First-principles data

formula  space group  case  theory  remark  result  experimental value
Mg₂Cd₅STe₆  Cm, no. 8  uniaxial strain ε = +1% along [010]  PBEsol  -  effective mass of electrons 0.10 m0  -
MgGa6Al  P4/mmm  at 7.5 GPa  OFR2  -  DOS near EF (about ±0.2 eV) 0.349 states/eV per atom  -
Mo₃VS₈  P-6m2, no. 187  ε_biax = +1.5% in the (0001) plane  rev-vdW-DF2  -  V/N 18.1 A^3/atom  -
BaRuO₃  P2₁/m, no. 11  at the lattice parameters of SrRuO₃  HSEsol  -  calculated direct gap Eg,dir 1.483 eV; Voigt–Reuss–Hill shear modulus 80.89 GPa; Young's modulus (Voigt–Reuss–Hill average) 215.9 GPa; Poisson's ratio νH in the Hill approximation 0.334; speed of sound (longitudinal, polycrystalline) 6.423 km s⁻¹; vt (polycrystal) 3.203 km s⁻¹  -
C₁₀H₁₆N₂S₂  P-1, no. 2  external pressure of 1 GPa  LDA  doubtful  effective mass of electrons 2.43 m0  -
MgPt₅Sn  P4/mmm, no. 123  -  PET-OMat-S (machine-learned potential)  -  V/N 17.4 A^3/atom  -
CeAg₂In  P4₂/mmc, no. 131  -  r²SCAN  doubtful: it includes the strain energy of another functional's geometry  ΔHf -0.06 eV atom⁻¹  -
CuTa₂O₆  P4₂/mnm, no. 136  -  HLE17  -  magnetic moment 0.11 μB per atom  -
K4CdCl6  R-3c  -  revM06  -  calculated direct gap Eg,dir 7.074 eV  -
C₈H₁₄O₆Se₂  P-1, no. 2  -  rVV10  without LO-TO splitting  highest optical phonon frequency at Γ 3058 cm-1  -
ZnAl₅  Cmmm, no. 65  -  SevenNet-0 (machine-learned potential)  -  ΔHf 0.01 eV atom⁻¹  -
Pb₄PtS₂Se₃  R3m, no. 160  -  HSE06  -  calculated band-gap energy 0.00 eV  -
W₆NiGa  Pm-3, no. 200  -  SevenNet-0 (machine-learned potential)  -  Voigt–Reuss–Hill shear modulus 108.1 GPa; Young's modulus (Voigt–Reuss–Hill average) 292.0 GPa; stiffness matrix element C11 593.2 GPa; stiffness matrix element C12 193.2 GPa; stiffness matrix element C44 69.73 GPa; Poisson's ratio νH in the Hill approximation 0.351  -
Pu₂Co  P-62m, no. 189  ε_biax = +3.6% in the (0001) plane  PBEsol  -  magnetic moment 3.46 μB per atom  -
Cu₂CdHfSe₄  Ama2, no. 40  -  SevenNet-0 (machine-learned potential)  -  V/N 25.0 A^3/atom  -
C6H12N2PdS4  P-1  at 3 GPa  HSE06+D3  -  maximum first-shell Pd–neighbour separation r_max 2.323 Å; ΔV/V0 -15.21 %  -
Sc₆TeSe₄  C2/m, no. 12  -  r²SCAN  -  ΔHf -1.53 eV atom⁻¹  -
FeRh2In3  P4/mmm  -  PBEsol  not the ground state  V/N 16.0 A^3/atom  -
Nb₄VRh₅  P4/mmm, no. 123  ε_biax = -1.5% in the (001) plane  r²SCAN  -  DOS near EF (about ±0.2 eV) 0.856 states/eV per atom; half-trace of the in-plane stress tensor (compression negative) -5.843 GPa  -
MnSnSb₂O₈  Cmmm, no. 65  -  r²SCAN  not the ground state  DOS near EF (about ±0.4 eV) 0.156 states/eV per atom; near-EF spin polarization 89.01 %; Voigt–Reuss–Hill shear modulus 82.86 GPa; Young's modulus (Voigt–Reuss–Hill average) 216.1 GPa; highest spin moment of any atom 4.251 Bohr magnetons; Poisson's ratio νH in the Hill approximation 0.304  -
PdS  P6₃/mmc, no. 194  -  HSE06  doubtful  average Fermi velocity 4.833 10⁵ m/s  -
TaNb3AsP3  Cm  at 5 GPa  r²SCAN  -  maximum first-shell As–neighbour separation r_max 2.589 Å; ΔV/V0 -2.447 %  -
PbMoSe₃Te  Pm, no. 6  -  SOGGA  doubtful: it includes the strain energy of another functional's geometry  ΔHf -0.14 eV atom⁻¹  -
HfFeRhIn  F-43m, no. 216  -  r²SCAN  -  D_calc 11.93 g/cc; mean nearest-neighbour (NN) spacing 2.734 Å; unit-cell parameter a 6.314 Å; ⟨dNN⟩ (In site, 8-fold coordination) 2.734 Å  -
C₈H₉NSe  P-1, no. 2  external pressure of 1 GPa  DD-RSH-CAM  -  calculated band-gap energy 3.79 eV  -
HfSn2PtSe8  P2/m  -  SCAN  doubtful: it includes the strain energy of another functional's geometry  ΔHf -0.63 eV atom⁻¹  -
Hf4InC2As  P-6m2  -  r²SCAN  -  ΔHf -1.00 eV atom⁻¹  -
BaAu₂P₄  Fddd, no. 70  external pressure of 4 GPa  HSE06  -  V/N 21.3 A^3/atom  BaAu2P4 (Fddd) at ambient pressure: volume 22.54 Å³/atom (293 K, diffraction)
CsHfBr₃  P6₃/mmc, no. 194  -  PBEsol  without LO-TO splitting  highest optical phonon frequency at Γ 190 cm-1  -
In8Ge3  C2/m  -  PET-OMAD-S (machine-learned potential)  doubtful: it relaxed to a cell whose proportions differ from the given one's by over 8%  Voigt–Reuss–Hill shear modulus 7.34 GPa; Young's modulus (Voigt–Reuss–Hill average) 20.84 GPa; Poisson's ratio νH in the Hill approximation 0.419; speed of sound (longitudinal, polycrystalline) 2.688 km s⁻¹; vt (polycrystal) 1.005 km s⁻¹; Debye temperature from elastic constants 118.4 K  -
kesterite-type Cu₂ZnSiS₄  -  -  LDA (VWN)  -  calculated direct gap Eg,dir 1.562 eV  Cu2ZnSiS4 (wurtz-stannite, Pmn21): smallest direct gap 3.32 eV (300 K)
Mo₂NiPt  Pmm2, no. 25  external pressure of 2 GPa  PBEsol  -  DOS near EF (about ±0.2 eV) 0.795 states/eV per atom; average Fermi velocity 3.362 10⁵ m/s  -